Simulation summary

When RbCuF4 (I4/mcm) is calculated with r²SCAN, the calculated density is 4.33 g cm⁻³, the energy above the lowest-energy combination of other phases is -19 meV atom⁻¹ and the E_coh is 3.56 eV/atom. We ran r2SCAN+U on BaCo2O4 (P2_12_12_1) and found that its calculated band gap is 1.50 eV. We ran r²SCAN on SrCo2H7 (Cmmm) and found that its enthalpy of formation is -0.08 eV/atom. We ran PBE on Ag12Te5S2 (P1) and found that its enthalpy of formation is -0.01 eV/atom. We ran r²SCAN on NaLaS2 (P21/c) and found that its net spin moment is 0.00 μ_B/atom. When tetragonal PrVO4 (I4_1/amd) (element: Li) is calculated with r²SCAN (remark: 4f levels left out), the average binding energy Eb of Li in the voids of the host lattice is 1.26 eV/atom, the average Li intercalation voltage is 1.26 V, the volume expansion upon Li insertion is 4.0 %, the number of Li atoms inserted per formula unit is 1 and the energy above competing phases after full Li insertion is 54 meV atom⁻¹. When Ca2FePdO4 (I4/mmm) is calculated with r²SCAN, the largest atomic magnetic moment is 3.08 Bohr magnetons and the μ0M is 0.00 T. We ran r²SCAN on Ba8Mn2O9 (P-4m2) and found that its net spin moment is 0.00 μ_B/atom. When Cs2TlBiBr6 (I4/m) is calculated with r2SCAN+rVV10, the enthalpy of formation is -1.38 eV/atom. We ran HSEsol on AgScSe2 (P-3m1) and found that its net spin moment is 0.00 μ_B/atom. We ran PBE on Ce2TiB5 (Pmma) and found that its shear elastic modulus is 124 GPa and its elastic modulus is 285 GPa. When SrLaMnO4 (I4mm) is calculated with r2SCAN+U (remark: the magnetic order is undecided), the μ0M is 0.49 T, the spin polarization ratio at the Fermi energy (absolute value) is 100 % and the E(lowest non-FM order) − E(FM) is 2.2 meV per magnetic atom. When Rb2Te (P63/mmc) is calculated with r2SCAN+rVV10, the enthalpy of formation is -1.19 eV/atom. When KV3O6(SeO3)2 (P6_3) is calculated with r2SCAN+rVV10, the calculated density is 3.71 g cm⁻³, the energy above the lowest-energy combination of other phases is -13 meV atom⁻¹ and the E_coh is 5.05 eV/atom. When Ba3Ir7Zn4In4 (Cmmm) is calculated with r²SCAN, the net spin moment is 0.04 μ_B/atom. When Rb2Ca2O3(O2)5 (Pm) is calculated with r²SCAN, the largest atomic magnetic moment is 0.33 Bohr magnetons, the μ0M is 0.00 T and the E(lowest non-FM order) − E(FM) is -6 meV per magnetic atom. We ran r2SCAN+rVV10 on Cs4BiCl (P4/mmm) and found that its volume per atom is 54.7 A^3/atom. We ran r²SCAN on PbGeF8 (I4_1/amd) and found that its enthalpy of formation is -2.29 eV/atom. When MnP-type RhSb (spin-restricted) is calculated with r²SCAN, the shear elastic modulus is 64 GPa and the elastic modulus is 167 GPa. When PaCuGe (P6_3/mmc) is calculated with PBEsol, the calculated density is 11.02 g cm⁻³ and the D(EF) is 0.59 per eV per atom. We ran r²SCAN on Ba3Dy4O9 (P3) and found that its calculated density is 7.31 g cm⁻³ and its energy above the lowest-energy combination of other phases is 17 meV atom⁻¹. When LiTaNbO5(OH) (P1) is calculated with r2SCAN+rVV10, the calculated density is 5.94 g cm⁻³ and the E_coh is 6.28 eV/atom. We ran r2SCAN+rVV10 on PoTe2 (P-3m1) and found that its calculated density is 7.28 g cm⁻³, its energy above the lowest-energy combination of other phases is -12 meV atom⁻¹ and its E_coh is 2.48 eV/atom. We ran PBE on Na6PdAu2 (Immm) and found that its volume per atom is 25.1 A^3/atom. We ran r2SCAN+rVV10 on Li3LuI6 (P-31m) and found that its calculated density is 4.92 g cm⁻³, its energy above the lowest-energy combination of other phases is 3 meV atom⁻¹ and its E_coh is 3.25 eV/atom. We ran r²SCAN on MoB2 (P6_3/mmc) and found that its enthalpy of formation is -0.45 eV/atom. In the lab, MoB2 (hexagonal, P6/mmm) shows a formation enthalpy of -96.3 kJ/mol (298 K). We ran r²SCAN on Mn5Fe2S8 (P-42m) and found that its calculated density is 3.33 g cm⁻³ and its E_coh is 4.17 eV/atom. When Sr3Co2O6 (Immm) is calculated with r²SCAN, the net spin moment is 0.00 μ_B/atom. In the lab, Sr3Co2O6 (R-3c) shows a saturation moment per atom of 0.4091 μB (powder, in a saturating field, SQUID magnetometry). We ran r2SCAN+U on Cs3CoO4 (I-42m) and found that its calculated density is 4.63 g cm⁻³. When FeAuF4 (C2/m) is calculated with PBE+U, the net spin moment is 0.00 μ_B/atom. We ran r²SCAN on RhBe2 (Cmcm) and found that its enthalpy of formation is -0.59 eV/atom. When Rb2MnO3 (C2/c) is calculated with PBE+U, the volume per atom is 18.4 A^3/atom.